DFT results

Bi1 F6 K2 Rb1 (R3, no. 146), (11-20) in-plane biaxial strain of +1% by PBEsol => volume 21.0 Å³/atom
Sr2PtH4 (I4/mmm), -2% biaxial strain in the (001) plane by vdW-DF3-opt1 => volume 13.7 Å³/atom
Mg3 Ni1 O4 (Pm-3m, no. 221), uniaxial strain ε = -1.5% along [110] by PBEsol => volume 9.1 Å³/atom
Ge1 In1 Sb1 Te3 (P3m1, no. 156) by LDA => volume 28.7 Å³/atom
S (Cmme, no. 67) by rev-vdW-DF2 => volume 24.1 Å³/atom; vs experiment: S (Fddd): volume 25.52 Å³/atom (diffraction)
Al1 Bi1 In1 P1 (P222_1, no. 17) by PET-OMAD-S (machine-learned potential) => volume 28.1 Å³/atom
At3 Ga2 (I4_1/amd, no. 141) by PBEsol => volume 34.8 Å³/atom
Co2 Mg6 Ni3 Rh1 (Immm, no. 71), (001) in-plane biaxial strain of +2% by PBEsol => volume 14.0 Å³/atom
Ca1 Cl3 Cs1 (P4/mbm, no. 127) by PBEsol => volume 30.6 Å³/atom
Cu2 In2 Ni1 Pd1 Zr2 (P-4m2, no. 115) by HSE06 => volume 16.5 Å³/atom
Au1 Se2 (P6_3/mmc, no. 194) by r2SCAN+SOC => volume 24.4 Å³/atom
Cu1 La1 Mg1 P2 (P3m1, no. 156), (11-20) in-plane biaxial strain of -2.4% by PET-MAD-S 1.6+D3(BJ) (machine-learned potential) => volume 19.6 Å³/atom